DFT results

Task: estimate the r²SCAN result for V₄GeTe₈ in F4̄3m.
Answer: electronic density of states near the Fermi level (within about 0.4 eV) 0.461 states/eV per atom, spin polarisation near the Fermi level 77.08 % and largest atomic spin magnetic moment 2.092 μ_B

Task: estimate the WC result for TiNb₂ in I4/mmm.
Answer: electronic density of states near the Fermi level (within about 0.2 eV) 1.827 states/eV per atom and ⟨vF⟩ 3.142 10⁵ m/s

Q: What does HSE06 give for Hf3ZrTi2Au3Cu3 in Cmm2 (+2.4% uniaxial strain along [001], other dimensions held)?
A: The electronic density of states near the Fermi level (within about 0.4 eV) is 0.438 states/eV per atom, the energy difference ΔE with respect to the unstrained lattice is 6.106 meV atom⁻¹ and the uniaxial stress (tension positive) is 4.484 GPa.

Q: What does r2SCAN+SOC give for beta′-ZnCu?
A: The volume is 12 Å3/atom.
Experiment gives it a volume of 12.77 Å³/atom (diffraction).